crystal  symmetry  method  result  expt.
ReZn  R-3m  the learned potential PET-MAD, at its own relaxed structure and not DFT's  volume by a learned potential 14.37 Å³ per atom; formation energy by a learned potential 0.024 eV per atom; energy above rivals by a learned potential 31 meV per atom  -
sodium bismuthate  #58  the learned potential PET-MAD, at its own relaxed structure and not DFT's  volume by a learned potential 13.02 Å³ per atom; energy above rivals by a learned potential 133 meV per atom  NaBiO3 (R-3): volume 14.30 Å³/atom (diffraction)
KAu₂Sn₃  #63  the learned potential PET-MAD, at its own relaxed structure and not DFT's  volume by a learned potential 29.21 Å³ per atom; formation energy by a learned potential -0.144 eV per atom; energy above rivals by a learned potential 116 meV per atom  -
Li₂Pt₂BC  #194  the learned potential PET-MAD, at its own relaxed structure and not DFT's  volume by a learned potential 10.98 Å³ per atom; formation energy by a learned potential -0.431 eV per atom; energy above rivals by a learned potential 102 meV per atom  -
Tl₂CuBeF₆  #11  the learned potential PET-MAD, at its own relaxed structure and not DFT's  volume by a learned potential 15.74 Å³ per atom; formation energy by a learned potential -2.311 eV per atom; energy above rivals by a learned potential 44 meV per atom  -
CaAuSi  #119  the learned potential PET-MAD, at its own relaxed structure and not DFT's  volume by a learned potential 22.41 Å³ per atom; formation energy by a learned potential -0.664 eV per atom; energy above rivals by a learned potential 48 meV per atom  -
Si₄CO₆  #160  the learned potential PET-MAD, at its own relaxed structure and not DFT's  volume by a learned potential 9.89 Å³ per atom; energy above rivals by a learned potential 361 meV per atom  -
KPd3Pb2  P6mm  the learned potential PET-MAD, at its own relaxed structure and not DFT's  volume by a learned potential 23.08 Å³ per atom; formation energy by a learned potential -0.289 eV per atom; energy above rivals by a learned potential 50 meV per atom  -